Simulation summary

Formula & Space group & System & Theory & Remark & Result & observed \\
\hline
CuNiH$_{3}$ (copper nickel hydride) & No. 221 & - & r²SCAN+rVV10 & - & electronic DOS in a window of about ±0.2 eV centered on the Fermi energy 0.144 states/eV per atom & - \\
Sc$_{3}$InO$_{4}$Cl$_{2}$Br$_{2}$ & No. 42 & - & rVV10 & - & B$_{0}$ 39 GPa & - \\
MoRuCoSi3 & Pmm2 & - & BEEF-vdW & - & electronic DOS in a window of about ±0.4 eV centered on the Fermi energy 0.474 states/eV per atom & - \\
TiSn3SSe7 & P3m1 & - & rVV10 & without LO-TO splitting & highest phonon wavenumber at q = 0 (without LO–TO splitting) 294 cm-1 & - \\
GeSi$_{2}$ & No. 74 & -1% biaxial strain in the (001) plane & PET-OMAD-S (machine-learned potential) & - & V/N 21 Å³ per atom & - \\
VRuGa intermetallic & No. 107 & - & HSE06 & - & V/N 13 Å³ per atom & - \\
Ti$_{2}$MoCu intermetallic & No. 225 & - & PBEsol & - & elastic Debye temperature θ$_{D}$ 414.3 K & - \\
In$_{4}$GaAs$_{3}$Sb$_{2}$ & No. 160 & - & PET-OMAD-S (machine-learned potential) & - & B$_{0}$ 47 GPa & - \\
Sn$_{2}$PbSi$_{5}$ (tin lead silicide) & No. 111 & -1.5% uniaxial strain along [001] & PET-MAD-S 1.6 (machine-learned potential) & - & softest optical mode frequency at q = 0 (negative if unstable) 56.73 cm-1 & - \\
CsZnI$_{3}$ (cesium zinc iodide) & No. 36 & - & PBEsol & - & CBM effective mass 0.31 mₑ & - \\
defect chalcopyrite MnGa$_{2}$S$_{4}$ & - & -3% biaxial strain in the (001) plane & PBEsol & - & softest optical mode frequency at q = 0 (negative if unstable) 96.44 cm-1 & - \\
TaRuP (tantalum ruthenium phosphide) & No. 216 & - & PBEsol & - & V/N 16 Å³ per atom & - \\
1T-TaS$_{2}$ & - & - & LDA+SOC & - & V/N 18 Å³ per atom & TaS2 (Fmm2): volume 35.06 Å³/atom (diffraction) \\
CrPt$_{4}$ intermetallic & No. 87 & - & r²SCAN+SOC & not the ground state & net spin moment 0.6 μB per atom & - \\
VWAl intermetallic & No. 107 & - & r²SCAN+SOC & - & electronic DOS in a window of about ±0.2 eV centered on the Fermi energy 0.502 states/eV per atom; average electron speed at the Fermi level 3.269 10⁵ m/s & - \\
NbSiAs & No. 129 & - & r2SCAN & - & V/N 16 Å³ per atom & volume 16.04 Å³/atom (diffraction) \\
MgZn$_{3}$SSe$_{3}$ & No. 25 & - & HSE06 & - & calculated bandgap energy 2.8 eV & - \\
BaTaBiO$_{6}$ (barium tantalum bismuth oxide) & No. 149 & - & MS-PBEl & - & V/N 17 Å³ per atom & - \\
TiMoS$_{4}$ (titanium molybdenum sulfide) & No. 160 & - & r²SCAN+D3(BJ) & - & calculated bandgap energy 0.0 eV & - \\
V3Cr2W7 & Immm & +1.2% biaxial strain in the (100) plane & LDA & - & calculated bandgap energy 0.0 eV & - \\
SrLaAg$_{2}$Ga$_{2}$ intermetallic & No. 164 & +1.2% uniaxial strain along [11-20] & vdW-DF-C09 & - & electronic DOS in a window of about ±0.2 eV centered on the Fermi energy 0.801 states/eV per atom; total energy per atom referenced to zero strain 0.727 meV/atom; σ (uniaxial, tension positive) 0.962 GPa & - \\
InAs & Cmc21 & - & PET-OMat-S (machine-learned potential) & - & highest zone-center phonon frequency of the computed cell 199.1 cm-1 & - \\
SrMgSn & Pnma & - & r2SCAN & - & Hill shear modulus 30.48 GPa; isotropic Young's modulus in the Voigt–Reuss–Hill (VRH) scheme 72.90 GPa; Hill-averaged Poisson ratio 0.196; longitudinal sound speed in the polycrystalline material 4.319 km s⁻¹; transverse sound velocity v$_{t}$ of the polycrystalline aggregate 2.655 km s⁻¹; elastic Debye temperature θ$_{D}$ 282.2 K & - \\
Mn$_{2}$AlGe (manganese aluminum germanide) & No. 107 & - & PET-OMat-S (machine-learned potential) & without LO-TO splitting & highest phonon wavenumber at q = 0 (without LO–TO splitting) 384 cm-1 & - \\